First-principles data

* c-Zr3N4 (I-43d), +1% biaxial strain in the (001) plane: r2SCAN lowest optical phonon at the zone centre (negative if imaginary) 120.5 cm⁻¹
* SnIn2CdAs4 (#121): r2SCAN computed band gap 0.00 eV
* marcasite-type ruthenium diantimonide: r2SCAN formation energy -0.28 eV/atom; vs lab value: formation enthalpy -50.4 kJ/mol (give or take 0.016, by direct synthesis calorimetry)
* V4GePN2 (#187): PBEsol lowest optical phonon at the zone centre (negative if imaginary) 119.6 cm⁻¹, resistivity from phonons at 300 K (in the basal plane) 26.98 μΩ cm, resistivity from phonons at 300 K (along c) 49.34 μΩ cm, electron-phonon coupling constant λ 0.603, electrons' mean free path at 300 K 3.285 nm
* Bi2MgSrNa2 (#115): AM05 formation energy -0.42 eV/atom
* Ga5NP4 (#44): PBEsol computed band gap 0.21 eV
* TaSn2ScO6 (#38): HSE06 computed smallest direct gap 3.462 eV
* Al2PSb (Pmc21), -1% biaxial strain in the (001) plane: HSE06 computed band gap 1.47 eV
* beta-cristobalite silicon dioxide (#122), +3% [110]/[001] shear strain: Tersoff (force field) lowest optical phonon at the zone centre (negative if imaginary) 139.3 cm⁻¹
* Al2InScN4 (#12): PBEsol formation energy -1.07 eV/atom
* InAlSb2 (#115): r2SCAN mean lattice thermal conductivity at 300 K 17.71 W/(m K), lattice thermal conductivity across the c axis at 300 K 19.01 W/(m K), lattice thermal conductivity along the c axis at 300 K 15.11 W/(m K), mean lattice thermal conductivity at 300 K with a single isotope of each element 17.86 W/(m K)
* TiGe3C4 (#160): GFN1-xTB (tight binding) elastic Debye temperature 560.2 K
* InZr4C2S (#187): PBEsol volume 16.5 Å³/atom
* Ag2AsPN4 (#82): vdW-DF3-opt1 formation energy 0.14 eV/atom
* ZnBeGeSiAs4 (#82): HSE03 (remark: without LO-TO splitting) highest zone-center phonon frequency 509 cm-1
* Al2Te2ClBr (Cm): r²SCAN+D3(BJ) formation energy -1.02 eV/atom
* h-boron nitride (#194), +3% [11-20]/[1-100] shear strain: r²SCAN+rVV10 computed band gap 4.60 eV; vs lab value: unstrained BN (hexagonal, P63/mmc): band gap 6.4 eV (approximate)
* SnRh6Sb (#225): RPA@r²SCAN formation energy -0.27 eV/atom
* Ti3MoGa2 (P4/mmm): mBEEF formation energy -0.45 eV/atom
* Sc3Se2P2 (#12): r2SCAN lowest optical phonon at the zone centre (negative if imaginary) 100.8 cm⁻¹
* ε-dititanium nitride (#136): HISS volume 11.9 Å³/atom; vs lab value: volume 12.37 Å³/atom (diffraction)
* Sn2Zn2Cu4Se7S (#1), under an applied pressure of 3 GPa: HSE06 computed band gap 0.86 eV
* Au4Mn (#12): HSE06 (remark: not the ground state) formation energy -0.23 eV/atom
* BC8 silicon, uniaxial [001] strain of +3%: r2SCAN lowest optical phonon at the zone centre (negative if imaginary) 174.5 cm⁻¹
* Ag2Pd3Mg (#164): EAM (force field) volume 16.7 Å³/atom
* Nb4Ta (#87): vdW-DF-cx density of states within about 0.4 eV of the Fermi level 1.419 states/eV per atom
* PtIr (#141): r2SCAN density 21.86 g/cm³, mean distance to the nearest neighbour 2.748 Å, lattice constant a 3.886 Å, lattice constant c 7.790 Å, mean distance from the Pt site to its 12 nearest neighbours 2.750 Å
* Pt7Ag (Fm-3m): N12 (remark: without LO-TO splitting) highest zone-center phonon frequency 211 cm-1
* NbTaBaO6 (#8): PBEsol shear modulus (Hill average) 42.34 GPa, Young's modulus (Hill average) 109.9 GPa, Poisson's ratio (Hill average) 0.298, longitudinal speed of sound in a polycrystal 4.931 km/s, transverse speed of sound in a polycrystal 2.647 km/s
* Au2SnSb (R-3m), -1.5% biaxial strain in the (11-20) plane: HSE06 computed band gap 0.00 eV
* B2NP (#115): PET-OMAD-S (machine-learned potential) formation energy -0.47 eV/atom
* IrKTe2 (#164): PBEsol (remark: doubtful) static dielectric constant 14.2